Calculated properties

PBEsol gives Ba₂CoI₆ (C2/m) a magnetic moment per atom of 0.33 μ_B/atom. DD-r2SCANH gives α-GeTe (R3m) ((0001) plane strained biaxially by +0.5%) a calculated minimum vertical band gap of 0.953 eV. PET-MAD-S 1.6 (machine-learned potential) predicts that ZnNiPdCa₂ (Imm2) has a mean atomic volume of 20.0 A^3/atom. Measurements on Pt2YSi2 (P4/nmm) find a band gap of 0 eV (a metal, no gap). HSE06 gives Pt₂YSi₂ (I4/mmm) a calculated E_gap of 0.00 eV. PBE0-1/3 predicts that Cd₂OTe (Pnma) has a mean atomic volume of 22.6 A^3/atom. PBEsol predicts that In2AlPSb2 (P3m1) has an elastic modulus C44 of 21.94 GPa, a Poisson's ratio (Voigt–Reuss–Hill average) of 0.292, a Vickers hardness (empirical model) of 3.788 GPa, a vL (polycrystal) of 4.143 km s⁻¹, a S-wave velocity of the polycrystalline material of 2.245 km s⁻¹ and a Debye temperature from elastic constants of 241.3 K. PBEsol+D3(BJ) predicts that CdAg₂GeS₄ (I-4) ((001) plane strained biaxially by +2.25%) has a ΔE vs. the undeformed cell of 3.072 meV/atom and an average in-plane stress (σxx + σyy)/2 (tensile > 0) of 1.009 GPa. PBEsol gives GaScO₃ (Pcca) (remark: without LO-TO splitting) a highest optical phonon frequency at Γ of 779 cm⁻¹. rVV10+SOC predicts that CrCu₂Br₆ (R-3) (lattice parameters set to Cu₂MoBr₆ values) has a DOS near EF (about ±0.2 eV) of 1.089 states/eV per atom, a largest local spin magnetic moment μ_spin of 2.819 Bohr magnetons and a maximum absolute m_orb over all atomic sites of 0.012 Bohr magnetons. HSE06 predicts that In₂BaO₄ (P6₃22) has a ρ of 5.269 g cm⁻³, a mean NN distance of 2.149 angstrom, an a-axis lattice constant of 5.772 angstrom, a unit cell dimension c of 9.414 angstrom and an average In-site bond length (4 nearest neighbors) of 2.030 angstrom. PBEsol gives CrB-type TaB a S-wave velocity of the polycrystalline material of 3.986 km s⁻¹ and a Debye temperature from elastic constants of 586.9 K. HSE06 predicts that PbSn₂Si (P3m1) (at 1.5 GPa) has a minimum optical phonon frequency ω_min at the Γ point (imaginary modes negative) of 22.63 cm⁻¹. r2SCAN predicts that CuO (P4₂/mmc) (under uniaxial strain of +2.4% in the [001] direction, other dimensions fixed) has a mean NN distance of 1.953 angstrom, a shortest bond length from O to its first coordination sphere of 1.953 angstrom and a maximum distance from O to its first-shell neighbors of 1.953 angstrom. PBEsol+SOC gives Fr2CuCl5 (P4/mmm) a calculated E_gap of 0.00 eV. Measurements on Cr3Ge (Pm-3n) find a band gap of 0 eV (A15, a metal, no gap). SG4 predicts that A15 Cr₃Ge has a calculated E_gap of 0.00 eV. HSE06 gives GaAg₂Ce (Fm-3m) a mean atomic volume of 21.6 A^3/atom.